Calculations on Si replacing As (Si(As)) in ordered In2.5Ga0.5N2As in P31m (1 in 6) with rSCAN (remark: doubtful: it includes the strain energy of another functional's geometry) yield a substitutional energy of 1.9 eV.
Calculations on In3Sb (indium antimonide) in Pmm2 with r²SCAN yield an enthalpy of formation of 0.1 eV atom⁻¹.
With PBE, we obtain for Al replacing Si (Al(Si)) (next to 2 Ge, 3 Si and 5 W) in W3Ge2Si4 in C2/m (1 in 12) a D(E) averaged from about 0.4 eV below to about 0.4 eV above E_F of 0.210 states/eV per atom.
When bulk Bi2Pt (β, Pa-3) is measured, the band gap is 0 eV (a metal, no gap). With PBEsol, we obtain for the (0 0 1) surface of pyrite-type Bi2Pt in Pa-3 (10.1 Å film) a calculated band gap of 0.0 eV.
With PET-OMat-S (machine-learned potential), we obtain for the (110) surface of WMoN in P2/m (4.9 Å film) a surface energy σ of 1.8 J m-2.
Calculations on C replacing N (C(N)) (site 4 of 4) in Si2GeN4 in P21/m (1 in 16) with HSE06@PBE yield a calculated maximum bandgap in the neighbourhood of the Fermi energy of 2.432 eV, a calculated gap between the highest occupied and lowest unoccupied levels of 1.943 eV, a total magnetic moment per cell of 1 Bohr magnetons and a maximum atom-resolved spin moment of 0.225 Bohr magnetons.
Calculations on a sheet of WMo2S3Se3 in Cm (2 layers) with r²SCAN+rVV10 (remark: doubtful) yield an ionisation energy of 4.6 eV.
Calculations on a freestanding sheet of ordered Hf0.75Zr0.25Se2 in C2/m (2 layers) with r²SCAN+rVV10 yield a calculated band gap of 0.8 eV.
With GLLB-SC, we obtain for ordered ZnSi0.75Ge0.25N2 in P1 (remark: doubtful) a direction-averaged hole mass m_h (harmonic mean) of 1.487 mₑ.
Experimentally, Ta (Im-3m) has a mean surface energy of 2.5 J/m² (solid-vapor, at the melting point). With PBE, we obtain for the (1 1 0) surface of bcc Ta (7.0 Å film) a surface energy σ of 2.4 J m-2.
With PET-OMAD-S (machine-learned potential), we obtain for CaHgSb in P-62m a V/N of 27 Å³ per atom.
Calculations on the (0 1 0) surface of Pt-Cu compound PtCu3 in C2/m (6.8 Å film) with PBEsol yield an electron work function of 4.7 eV.
With LDA, we obtain for Ga5InAs2PSb3 in Cm (remark: doubtful: it includes the strain energy of another functional's geometry) an enthalpy of formation of -0.2 eV atom⁻¹.
With PBE, we obtain for Bi replacing Ni (Bi(Ni)) in NiO (nickel oxide) in Fm-3m (1 in 16) (remark: not the ground state) a lattice parameter along the a axis of 4.298 Å, an average distance from the impurity site to the 6 nearest atoms of 2.317 Å and a relative change in volume per atom of 6.183 %.
With PET-MAD-S 1.6+D3(BJ) (machine-learned potential), we obtain for a sheet of SnSSe in P21/m (1 layer) an energy of cleavage of 0.3 J m-2.
With PBE, we obtain for a neutral Cu-on-Sb antisite defect (Cu(Sb)) in ordered CuCoAs0.5Sb0.5 in P4mm (24-atom cell, from the pure elements) a formation energy of 0.9 eV.
In the lab, bulk GeS0.5Se0.5 (alloy, Pnma) shows a smallest direct gap of 1.38 eV (polarised absorption and photoreflectance). Calculations on a freestanding sheet of ordered GeS0.5Se0.5 in P21/m (2 layers) with HSE06@PBE yield a calculated smallest direct gap of 1.598 eV.
With PBE+D3(BJ), we obtain for ordered Sn0.75Ge0.25 in P3m1 a V/N of 32 Å³ per atom.
Calculations on Sn replacing Ga (Sn(Ga)) in ordered Ga0.25Al0.75P0.5As0.5 in Pm (1 in 4) with HSE06 yield a calculated maximum bandgap in the neighbourhood of the Fermi energy of 1.645 eV and a calculated gap between the highest occupied and lowest unoccupied levels of 0.000 eV.
With PBEsol, we obtain for the neutral As vacancy (V(As)) (site 2 of 6) in ordered Ga0.5Al0.5As in P3m1 (48-atom cell) a mean radial displacement of the defect's first coordination shell (positive outward) of -0.230 Å and a maximum atomic displacement in the host lattice of 0.630 Å.
Calculations on 1T-IrTe2 with PBE+D3(BJ) yield a D(E) averaged from about 0.4 eV below to about 0.4 eV above E_F of 0.520 states/eV per atom.
In the lab, undoped Al4SiO8 (mullite, Pbam) shows a band gap of 7.7 eV (single crystal, electron energy loss). Calculations on N replacing O (N(O)) (next to 4 Al) in Al4SiO8 in C2/m (6.25% N) with HSE06@PBE yield a calculated maximum bandgap in the neighbourhood of the Fermi energy of 3.621 eV, a calculated gap between the highest occupied and lowest unoccupied levels of 2.054 eV, a total magnetic moment per cell of 1 Bohr magnetons and a maximum atom-resolved spin moment of 0.241 Bohr magnetons.
Experimentally, Sb2Se3 (orthorhombic, Pbnm setting, Pnma) has an ionisation energy of 5.13 eV ((100) face, XPS valence band edge and secondary electron cut-off). Calculations on a freestanding sheet of Sb2Se3 in Pnma (3 layers) with PBE+D3 yield an ionisation energy of 5.2 eV.
With r²SCAN+D3(BJ), we obtain for neutral interstitial Se (Se(i)) in ZrTaSnSe6 (zirconium tantalum tin selenide) in P3m1 (36-atom cell) a D(E) averaged from about 0.4 eV below to about 0.4 eV above E_F of 0.256 states/eV per atom.